First-principles data

compound, space group, system, functional, remark, result, experiment
hexagonal Mg3WN4, "P63mc, #186", -, DFT-HSE06, -, E_f -0.9 eV atom⁻¹, -
orthorhombic Rh7Au5Be10, "Amm2, #38", -, DFT-HSE06, -, computed energy gap 0.0 eV, -
Sr2InTaO6, P21/c, (11-3) surface, DFT-r2SCAN, -, surface formation energy 1.4 J/m2, -
orthorhombic RhSbTe(0 1 1) slab, "Pnma, #62", -, DFT-r2SCAN, -, work function 4.9 eV, -
cubic YIr3B, "Pm-3m, #221", -, DFT-r2SCAN, with spin-orbit coupling, energy relative to the most stable decomposition products 70 meV/atom, -
spinel iron orthogermanate, -, -, r2SCAN+U, -, rigidity modulus 65 GPa; elastic modulus 174 GPa, -
rhombohedral Li2BaMg2Si2(10-11) slab, "R-3m, #166", -, DFT-r2SCAN, "on (10−11), N next to Ba and Mg, H to Ba and Si", dissociative adsorption barrier of gas-phase NH3 (r2SCAN) 0.13 eV; r2SCAN activation energy for dissociation of adsorbed NH3 0.80 eV; NH3 dissociation TS energy (r2SCAN) 0.13 eV, -
monoclinic Sc2Hf3MoN6(1 0 -1) slab, "C2/m, #12", -, DFT-r2SCAN, -, surface formation energy 1.6 J/m2, -
hexagonal titanium dichloride, "P63/mmc, #194", -, HSE06+D3, -, E_f -1.8 eV atom⁻¹, TiCl2 (P-3m1): formation enthalpy = -1.781 eV/atom (assessment of solution and chlorination calorimetry)
CaPt2Ga2, I4/mmm, (114) surface, DFT-r2SCAN, -, surface formation energy 1.1 J/m2, -
HgIn2SnP4, I-42m, -, r2SCAN+rVV10, -, ⟨γ⟩_Wulff 0.81 J/m2; Wulff area fraction of the main facet family 22 %; flatness of the Wulff polyhedron 1.09; Wulff shape elongation 1; sphericity of the equilibrium crystal shape 0.96; energy of formation of a 5 nm nanocrystal -0.015 eV atom⁻¹, -
tetragonal Nb6AlBi, "P4/mmm, #123", -, DFT-PBEsol, -, net magnetization 0.0 μ_B/atom, -
orthorhombic HfIrAs, "Pnma, #62", -, DFT-r2SCAN, -, atomic volume 16 A^3/atom, -
rhombohedral Sc9Hf4Al7C16, "R3m, #160", -, DFT-r2SCAN, -, crystal density 5.61 g/cc; energy relative to the most stable decomposition products 34 meV/atom; E_coh 6.47 eV atom⁻¹; total DOS at the Fermi energy 0.11 per eV per atom, -
cubic vanadium, "Pm-3m, #221", spin polarisation off, DFT-r2SCAN, -, crystal density 6.32 g/cc; E_coh 4.62 eV atom⁻¹; total DOS at the Fermi energy 1.61 per eV per atom, "V (Im-3m): cohesive energy = 5.33 eV per atom (sublimation energy); V (cubic, Im-3m): density = 5.96 g/cm³"
rhombohedral Pt2Te3, "R-3m, #166", -, r2SCAN+D4, -, rigidity modulus 35 GPa; elastic modulus 89 GPa, -
Li2Mg22N7F25, Pmm2, -, r2SCAN+rVV10, -, position of the hole polaron level relative to the valence band edge 2.78 eV; hole self-trapping energy 1.26 eV, -
CoNi3, P63/mmc, -, DFT-r2SCAN, -, largest atom-resolved magnetic moment 2.08 μB; spontaneous magnetization 1.15 T; absolute DOS spin polarization at E_F 78 %; magnetic energy difference ΔE = E_other − E_FM (lowest-energy other order) 70 meV per magnetic atom, "CoNi3 (alloy, Fm-3m): ordered moment = 1.9 μB (for Co, neutron diffuse scattering); CoNi3 (Fm-3m): saturation moment per atom = 0.9 μB (extrapolated to 0 K and infinite field, magnetic induction)"
monoclinic MgTlAs, "P21/m, #11", neutral Mg vacancy (V_Mg), DFT-r2SCAN, -, change in total cell magnetization due to one vacancy 0.00 μB, -
hexagonal Nb6AsSeS6, "P-6, #174", -, DFT-r2SCAN, -, crystal density 5.26 g/cc; energy relative to the most stable decomposition products 52 meV/atom; E_coh 5.57 eV atom⁻¹; total DOS at the Fermi energy 0.40 per eV per atom, -
Li2CdGeSeS3, Pmn21, -, HSE06+D3, -, E_f -1.0 eV atom⁻¹, -
Al5Si18C20PN4, Pm, -, DFT-r2SCAN, -, atomic volume 10 A^3/atom, -
monoclinic lanthanum tantalate, -, -, DFT-r2SCAN, -, computed direct band gap 4.09 eV, -
trigonal NaZr2S3, "P-3m1, #164", -, DFT-r2SCAN, -, bulk elastic modulus 77 GPa, -